- Ag3S4Sb (space group Pmn21): DFT (r2SCAN) shear modulus 12 GPa, Young's modulus 33 GPa
- Li5NbO5 (space group C2/m), (010) surface: DFT (r2SCAN) surface energy 0.63 J/m²
- Au2Si2Tb (space group I4/mmm): r²SCAN, for the best-conducting or the mean polarisation (remark: above a zero of ε1 at 1.70 eV that is too damped to count) energy of the lowest plasmon for the best-conducting or the mean polarisation 15.40 eV
- AgAl2CuTe4 (space group I-4): r²SCAN with independent particles and HSE06's gap, at long wavelengths long-wave birefringence by independent particles 0.018, long-wave refractive index by independent particles 2.75
- NaNb3O6 (space group Immm): hybrid DFT (HSE06) volume 11.8 Å³ per atom
- Cu4Si2Zr (space group P42/mnm): DFT (r2SCAN) density 7.11 g/cm³, energy above competing phases -24 meV/atom, cohesive energy 4.76 eV/atom, states at Fermi level 0.33 per eV per atom
- Ga2STe2 (space group Cc), temperature: 300: Boltzmann equation in PBEsol mean lattice thermal conductivity at 300 K by the Boltzmann equation in PBEsol 3.28 W/(m K), lattice thermal conductivity in its worst direction at 300 K by the Boltzmann equation in PBEsol 2.58 W/(m K), ratio of the best direction's lattice thermal conductivity to the worst's at 300 K by the Boltzmann equation in PBEsol 1.62, mean width of the phonons, as a share of their frequency, at 300 K by the Boltzmann equation in PBEsol 1.27 %, share of the lattice thermal conductivity that is tunnelling between modes at 300 K by the Boltzmann equation in PBEsol 1.93 %
- Ga3Os (space group P42/mnm): hybrid DFT (HSE06) calculated least direct gap 1.47 eV
- I3Ir2La4 (space group R-3m): vdW-DF3-opt2 energy of formation -0.99 eV per atom
- Ag4SiO4 (space group P42/n): HSEsol net moment 0.00 μB per atom
- Bi2Ti4O11 (space group C2/c): DFT (r2SCAN) volume 12.3 Å³ per atom [experimental value: volume = 12.20 Å³/atom (diffraction)]
- RhSbTe (space group P213), (100) surface: DFT (r2SCAN) surface energy 0.85 J/m²